Simulation summary

| Crystal | Space group | Case | Theory | Remark | Computed smallest direct gap [eV] | experiment |
|---|---|---|---|---|---|---|
| Li3Bi | No. 194 | ε_[11-20] = +1.6%, uniaxial | LDA | - | 1.040 | - |
| AgCuS | No. 63 | - | PBE+D3(BJ) | - | 0.569 | AgCuS (room-temperature orthorhombic (beta), Cmc21): band gap = 0.9 eV (optical diffuse reflectance) |
| Ga5AlAs6 | No. 146 | - | PBE0@PBE | - | 1.703 | - |
| BiGe2InTe5 | P3m1 | - | HSEsol | - | 0.967 | - |
| Ba2MgCl4I2 | No. 139 | - | HSE06@PBE | - | 4.658 | - |
| cubic SrTiO3 | No. 221 | ε_[110] = -0.8%, uniaxial | HSE06 | - | 3.585 | unstrained SrTiO3 (cubic perovskite, Pm-3m): smallest direct gap = 3.75 eV (Γ-Γ) |
| AlB7P8 | No. 42 | - | GFN1-xTB (tight binding) | - | 0.357 | - |
| zinc-blende InP | - | ε_biax = -0.5% in the (001) plane | PBEsol+D3(BJ) | - | 0.761 | unstrained InP (F-43m): band gap = 1.35 eV (300 K) |
| zinc-blende ZnS | F-43m | +1.6% uniaxial strain along [111] | HSE06 | - | 3.072 | unstrained ZnS (sphalerite, F-43m): band gap = 3.54 eV (298 K) |
| V4Co4SnSi3 | No. 215 | - | PBE | - | 0.845 | - |
| ordered PbTe0.5S0.5 | No. 166 | ε_biax = -1.5% in the (0001) plane | r2SCAN | - | 0.859 | - |
| AlBN2 | No. 160 | ε_biax = -2% in the (0001) plane | WC | - | 3.827 | - |
| 2H-SnS2 | No. 164 | ε_biax = +0.8% in the (0001) plane | GW (G₀W₀@LDA) | - | 2.349 | unstrained SnS2 (P-3m1): smallest direct gap = 2.88 eV (optical measurement) |
| WMoS3Se | No. 8 | ε_biax = +0.75% in the (100) plane | PBE | - | 1.490 | - |
| ordered Hf0.5Ti0.5O2 | No. 115 | - | HSEsol | - | 3.817 | - |
| Ta3NbO10 | Pm | +1.6% biaxial strain in the (001) plane | PBE0 | - | 4.953 | - |
| ordered Al0.5In0.5N | No. 156 | - | HSE06 | - | 2.198 | Al0.5In0.5N (alloy, wurtzite, P63mc): optical gap = 2.56 eV (film, sputtered on sapphire, degenerate n-type 10^20-10^21 cm-3, Burstein-Moss shifted) |
| Li2O | Fm-3m | +2.4% biaxial strain in the (001) plane | r²SCAN+D3(BJ) | - | 5.757 | - |
| ordered Mg0.2Hg0.8S | No. 82 | uniaxial ε_[110] = +3%, ε⊥ = 0 | PBEsol | doubtful: the gap is so narrow that the bands may be crossed or inverted | 0.094 | - |
| cubic perovskite YAlO3 | - | - | GW (G₀W₀@PBE) | - | 5.206 | - |
| InSi2VO8 | I-4m2 | - | PBEsol0 | - | 3.187 | - |
| In2ClI | Amm2 | +2.4% biaxial strain in the (001) plane | HSE06 | - | 1.816 | - |
| arsenopyrite FeAsS | - | ε_biax = +2% in the (100) plane | PBE | - | 0.845 | unstrained FeAsS (P21/c): band gap = 0.78 eV |
| calcite (CaCO3) | - | ε_biax = +1.6% in the (0001) plane | HSE06@PBE | - | 7.427 | - |
| Ga7PAs6 | No. 146 | - | LDA | - | 0.487 | - |
| Sc2InAlN4 | R-3m | +2.4% biaxial strain in the (0001) plane, other dimensions held | PBEsol | - | 2.162 | - |
| ScGaAl2N4 | No. 111 | +1.6% equibiaxial strain in (001), other strain components zero | B3LYP | - | 4.939 | - |
| LuNbO4 | P-4m2 | at 10 GPa | r2SCAN | - | 2.336 | - |
| InSb | F-43m | on the lattice of GaSb | PBE | - | 0.568 | unstrained InSb (zincblende, F-43m): band gap = 0.17 eV (300 K) |
| Ta2O5 | No. 65 | ε_biax = -1.5% in the (001) plane | SCAN | - | 3.113 | unstrained Ta2O5 (Amm2): band gap = 4.0 eV (powder, diffuse reflectance) |
| SnC | No. 186 | - | GW (G₀W₀@PBEsol) | - | 1.407 | - |
| SnZnO2 | Aem2 | - | HSE06@PBE | - | 2.821 | - |